Calculated properties

bismuth scandium sulfide (BiScS3) (P2_1/m) by PBE0 => computed electronic band gap 2.87 eV
gadolinium copper manganese germanide (GdCuMnGe2) (I-4m2) by LDA => net spin moment 1.99 μ_B/atom
Zn-Ru-Ga compound ZnRuGa (Pmmm), keeping the MgRuGa lattice by GGA-PBEsol => resistivity ρ at 300 K 10.5 uOhm cm
LaVO4 (I41/a), started as I41/a by HSE03 => computed electronic band gap 4.35 eV [lab value: LaVO4 (P21/c): optical gap 3.4 eV (roughly, from a Tauc plot that assumes an indirect gap, at room temperature, by diffuse reflectance, on a polycrystal)]
Ba2Sr2AsSe2I (P2/m) by HSE => crystallographic density Dx 4.648 g/cc, mean nearest-neighbor separation 3.222 Å, lattice parameter a 8.042 Å, unit-cell parameter b 4.675 Å, c-axis length 8.118 Å, conventional unit-cell parameter β 108.6 °
titanium copper nitride (Ti3CuN2) (P6_3/mmc) by GGA-PBEsol => formation energy -1.30 eV atom⁻¹
B3As2Sb (Imm2), -1.2% (010) biaxial strain by PET-OMat-S (machine-learned potential) => energy difference ΔE with respect to the unstrained lattice 3.859 meV/atom, average in-plane stress (tensile positive) -3.458 GPa
Ba3OS2 (P-3m1), +2.4% uniaxial deformation along [1-100], cell otherwise fixed by r²SCAN => computed min. direct gap 2.595 eV
potassium aluminum oxide (KAlO2) (P6_3/mmc) by HISS => computed electronic band gap 7.37 eV
niobium molybdenum selenide (NbMo3Se8) (P-6m2) by r2SCAN+D3(BJ) => formation energy -0.80 eV atom⁻¹
Zn2SSe (P3m1) by DD-r2SCANH => computed min. direct gap 3.044 eV
Co3PtN (Pm-3m) by OFR2 => mean density of states in a window of roughly ±0.2 eV centred on EF 0.952 states/eV per atom, spin polarization around the Fermi energy -70.00 %, max. atomic spin moment ms 1.557 μ_B